Simulation summary

We ran TASK on SnSi₂Ge₃ (Imm2, orthorhombic) (+2.4% biaxial strain in the (001) plane) and found that its calculated band-gap energy is 0.5 eV. When Mo₄Se₅S₃ (Cm, monoclinic) (+1% uniaxial strain along [010]) is calculated with LAK, the calculated lowest direct band-gap energy E_dir is 1.586 eV. When InMgBiH6 (P3m1) is calculated with PBEsol (remark: doubtful: the cell is unstable against strain in DFT), the single-crystal elastic constant C11 is 22.60 GPa, the single-crystal elastic constant C12 is 20.69 GPa, the single-crystal elastic constant C13 is 7.22 GPa, the single-crystal elastic constant C33 is 17.05 GPa and the single-crystal elastic constant C44 is 1.59 GPa. We ran PBE on Nb₄CrSi₃ (I4/mcm, tetragonal) and found that its largest local magnetic moment (spin contribution) is 0.000 μ_B. When wurtzite aluminum nitride (-2% uniaxial strain along [0001]) is calculated with PET-OMat-S (machine-learned potential), the volume per atom is 11 Å^3/atom. Experimentally, unstrained AlN (P63mc) has a volume of 10.43 Å³/atom (diffraction). When a sheet of Si is calculated with PBEsol, the average nearest-neighbor distance ⟨dNN⟩ is 2.243 Å, the height difference Δz between the highest and lowest atoms is 0.000 Å, the a-axis length is 3.885 Å and the average distance from the Si site to its 3 nearest neighbors is 2.243 Å. We ran PET-MAD-S 1.6+D3(BJ) (machine-learned potential) on PbZrN₂ (P3m1, trigonal) (remark: without LO-TO splitting) and found that its highest phonon wavenumber at q = 0 (without LO–TO splitting) is 708 cm^-1. We ran HSEsol on PbRu₂SnO₆ (P4/mmm, tetragonal) and found that its calculated band-gap energy is 0.0 eV. We ran PBE on Dy₃FeAlS₇ (P6₃, hexagonal) and found that its volume per atom is 20 Å^3/atom. We ran PBE on SrPd2As2 (I4/mmm) and found that its volume per atom is 20 Å^3/atom. When rutile germanium dioxide (at 6 GPa) is calculated with PBEsol, the mh* (harmonic average over directions) is 1.235 m_0. We ran SevenNet-l3i5 (machine-learned potential) on RuCrCN (P6₃mc, hexagonal) and found that its E_f is 0.1 eV per atom. We ran PBEsol on calcite-type vanadium borate and found that its volume per atom is 9 Å^3/atom. When VBO3 (R-3c) is measured, the volume is 8.64 Å³/atom (diffraction). We ran LDA on a sheet of Sb2SSeTe (+1.5% biaxial strain in its plane) (remark: doubtful) and found that its E_vac − E_CBM is 4.5 eV. We ran PBEsol on Sn₂HfTiO₆ (Amm2, orthorhombic) (-1.2% uniaxial strain along [001]) and found that its volume per atom is 13 Å^3/atom. When SnSi₄Ge₅ (Cm, monoclinic) (+2.4% uniaxial strain along [001]) is calculated with PBEsol, the a-axis length is 13.29 Å, the unit-cell parameter b is 3.990 Å, the lattice constant c is 10.04 Å, the density is 4.286 g/cm3, the average nearest-neighbor distance ⟨dNN⟩ is 2.433 Å and the shortest Ge–X distance (X in the first shell) is 2.399 Å. We ran PBE on CuGe₂Pb₃O₆ (P4mm, tetragonal) and found that its total magnetic moment per atom is 0.0 μB/atom. We ran HSE06@PBE on Ge₂SiN₄ (I4̄2d, tetragonal) (-1.5% biaxial strain in the (100) plane) and found that its calculated band-gap energy is 4.2 eV. We ran EAM (force field) on CuCo₇ (P4/mmm, tetragonal) and found that its incompressibility is 167 GPa. When LiPd₂Pb (Fm3̄m, cubic) (on the lattice of LiPd2Ge) is calculated with AM05, the density of states within about 0.2 eV of the Fermi energy is 0.346 states/eV per atom, the Fermi-surface average of vF is 9.359 10⁵ m/s, the single-crystal elastic constant C11 is 251.9 GPa, the single-crystal elastic constant C12 is 261.4 GPa and the single-crystal elastic constant C44 is 76.69 GPa. When sulfur (P3₁21, trigonal) (+0.8% biaxial strain in the (11-20) plane) is calculated with PBE+D3(BJ), the calculated band-gap energy is 1.8 eV. Experiment gives unstrained S (orthorhombic, Fddd) a band gap of 2.6 eV. When FeCoC₂ (Pmc2₁, orthorhombic) is calculated with SevenNet-0 (machine-learned potential) (remark: doubtful: it relaxed to a cell whose proportions differ from the given one's by over 8%), the lowest Γ-point phonon frequency excluding acoustic modes (imaginary reported as negative) is -110.7 cm^-1. We ran PET-OMat-S (machine-learned potential) on Cd₆STe₅ (Cm, monoclinic) and found that its incompressibility is 37 GPa. When Mg₅Hg (P2/m, monoclinic) is calculated with PET-OMat-S (machine-learned potential), the E_f is -0.1 eV per atom.